Calculated properties

formula	symmetry	system	method	remark	result	lab value
NaCaBi	F-43m	-	DFT (r2SCAN)	-	directionally averaged lattice thermal conductivity κ<sub>L</sub> at room temperature 5.096 W/m-K; average lattice thermal conductivity of the isotopically pure crystal at room temperature 5.137 W/m-K	-
TaAl	P2<sub>1</sub>/m	-	DFT (PBEsol)	-	DOS near E<sub>F</sub> (about ±0.2 eV) 0.497 states/eV per atom; average v<sub>F</sub> 4.231 10⁵ m/s; isotropically averaged Drude plasma energy 4.267 eV; bulk resistivity × MFP, directional mean 14.05 10⁻¹⁶ Ω m²	-
NbTaMo4	Cmmm	+1.5% shear strain between [100] and [001]	DFT (PBEsol)	-	lowest zone-center optical phonon frequency (negative if imaginary) 162.2 1/cm	-
SrZrPbO<sub>5</sub>	P-1	-	DFT (PBEsol)	-	ΔE<sub>f</sub> -2.36 eV/atom	-
MgAg2SbS4	I-42m	-	r2SCAN+SOC	doubtful: it includes the strain energy of another functional's geometry	ΔE<sub>f</sub> -0.48 eV/atom	-
Pd<sub>2</sub>B	Pnnm	+2% uniaxial strain along [001]	DFT (r2SCAN)	-	lowest zone-center optical phonon frequency (negative if imaginary) 93.27 1/cm	-
W3Mo2C5	P-6m2	-	DFT (r2SCAN)	-	volume per atom 10.4 A^3/atom	-
ZrNiAuAl	P-3m1	-	r2SCAN+rVV10	-	DOS near E<sub>F</sub> (about ±0.2 eV) 0.456 states/eV per atom	-
SrCaAlNbO<sub>6</sub>	F-43m	-	TM	-	ΔE<sub>f</sub> -3.12 eV/atom	-
Cs<sub>2</sub>PdH<sub>3</sub>Cl	Amm2	-	DFT (r2SCAN)	-	ΔE<sub>f</sub> -0.73 eV/atom	-
Cd<sub>2</sub>HgZnS<sub>4</sub>	P-4m2	-	DFT (LDA)	-	lowest zone-center optical phonon frequency (negative if imaginary) 26.03 1/cm	-
PtCd3	P4/mmm	-	DFT (r2SCAN)	-	volume per atom 19.3 A^3/atom	-
AlPO4	P21	+1.2% biaxial strain in the (001) plane	PET-OMat-S (machine-learned potential)	without LO-TO splitting	highest-frequency Γ mode without LO–TO splitting 1239 1/cm	-
HfTi3Si2C6	P3m1	+1.5% biaxial strain in the (0001) plane, other dimensions held	r2SCAN-L	-	strain energy per atom 6.788 meV atom⁻¹; mean in-plane normal stress in the tension-positive convention 5.801 GPa	-
GeTe<sub>2</sub>	Fdd2	-1.5% biaxial strain in the (001) plane	DFT (PBEsol)	-	theoretical minimum direct band gap 0.318 eV	-
Cd<sub>2</sub>SeTe	Pmmn	-	hybrid DFT (HSE06)	-	DOS near E<sub>F</sub> (about ±0.2 eV) 0.023 states/eV per atom	-
cesium sodium rhodium fluoride Cs2NaRhF6	Fm-3m	(001) plane strained biaxially by +4.5%, remaining dimensions unchanged	hybrid DFT (HSE06)	-	theoretical minimum direct band gap 4.322 eV	-
InAl<sub>2</sub>GaAs<sub>2</sub>Sb<sub>2</sub>	Pm	-0.75% biaxial strain in the (010) plane	DFT (r2SCAN)	without LO-TO splitting	highest-frequency Γ mode without LO–TO splitting 361 1/cm	-
BaHfAs2O8	C2/m	-	r2SCAN+D3(BJ)-ATM	doubtful	directional harmonic mean hole mass ⟨1/m<sub>h</sub>*⟩⁻¹ 3.594 mₑ	-
tetragonal SrTiO<sub>3</sub>	I4/mcm	+2.4% shear strain between [110] and [001]	DFT (PBEsol)	-	theoretical energy gap 1.94 eV	unstrained SrTiO3 (perovskite, I4/mcm): band gap 3.26 eV (single crystal, 3 K, optical absorption)
Cd<sub>3</sub>HgZn<sub>2</sub>Se<sub>6</sub>	Cm	-	Stillinger-Weber (force field)	-	compression modulus 58 GPa	-
AgCu	R-3m	-	r2SCAN+SOC	-	ΔE<sub>f</sub> 0.15 eV/atom	-
KRbTl<sub>2</sub>O<sub>2</sub>	Cm	-	PET-OMat-S+D3(BJ) (machine-learned potential)	-	volume per atom 24.5 A^3/atom	-
BaMgZnGa<sub>2</sub>	I-4m2	-1% uniaxial strain along [110]	r2SCAN+D3(BJ)	-	DOS near E<sub>F</sub> (about ±0.2 eV) 0.413 states/eV per atom; strain energy per atom 0.537 meV atom⁻¹; σ<sub>uniaxial</sub> (tensile > 0) -0.788 GPa	-